First-principles data

crystal & symmetry & case & method & remark & result & measured \\
\hline
Ti$_2$PbBiO$_6$ & R3, #146 & two-dimensional structure, thickness 1 layer & rVV10 & - & density of states within about 0.2 eV of the Fermi level 0.688 states/eV per atom & - \\
ordered Mg$_{0.375}$Zn$_{0.625}$Te & Cm, #8 & - & PET-MAD-S 1.6 (machine-learned potential) & - & energy of formation -0.76 eV per atom & - \\
LiAg2Cd & P4/mmm & - & GGA-PBEsol & - & bulk modulus 73 GPa & - \\
LiFe$_2$ZnAs$_2$ & Pmma, #51 & (1 1 0)-oriented surface, 7.7 Å slab & GGA-PBEsol & doubtful & surface energy 1.43 J/m² & - \\
WGeSi & Fmm2, #42 & - & LDA & - & density of states within about 0.4 eV of the Fermi level 0.215 states/eV per atom & - \\
zinc metasilicate & R32, #155 & substitutional aluminum impurity at the silicon site, 1 in every 8 substituted & GGA-PBEsol & doubtful & net spin moment of the cell 0.176 μB; largest spin moment on one atom 0.014 μB & - \\
MoSiC2 & P63mc & (11-20) surface, 7.8 Å film & r²SCAN & - & work function 4.59 eV & - \\
ordered LaSe$_{0.75}$S$_{0.25}$ & Pm-3m, #221 & substitutional chlorine impurity at the sulfur site, 1 in every 4 substituted & r²SCAN & - & substitution energy 1.03 eV & - \\
zircon-type lutetium phosphate & I4$_1$/amd, #141 & (1 1 0)-oriented surface, 7.2 Å slab & GGA-PBEsol & - & electron affinity 2.96 eV & - \\
Cd$_2$HgS$_2$Se & P3m1, #156 & (11-20)-oriented surface, 8.6 Å slab & WC & - & ionization potential 5.80 eV & - \\
3C-SiC & F-43m & - & PET-OMat-S (machine-learned potential) & - & volume 10.5 Å³ per atom & volume 10.35 Å³/atom (diffraction) \\
theta-alumina & C2/m, #12 & (0 0 1)-oriented surface, 16.4 Å slab & r2SCAN+D4 & - & ionization potential 6.90 eV & - \\